First-principles data

When calcite-type vanadium borate is calculated with spin-polarised G0W0@HSE06, the height of the lowest empty d state above the conduction band bottom from one-shot GW on top of HSE06 is 0.00 eV.

We ran r²SCAN on WMn3B4 [Pm] and found that its crystallographic density D_x is 8.98 g/cm³, its E_hull (compound itself excluded from the hull) is 16 meV atom⁻¹, its cohesive energy is 5.74 eV atom⁻¹ and its DOS at the Fermi level is 0.23 per eV per atom.

When wolframite-type MgWO4 [P2/c] is calculated with G0W0@HSE06, the smallest direct quasiparticle gap from G0W0 on top of HSE06 is 5.78 eV and the E_g^dir − E_g (HSE06+G0W0) is 0.05 eV. Experiment gives it a band gap of 4.06 eV (wolframite, monoclinic).

When fluorite calcium fluoride is calculated with diffusion Monte Carlo on cohesion (with LDA's fixed nodes, against r²SCAN), the DMC correction to the cohesive energy is -0.03 eV atom⁻¹.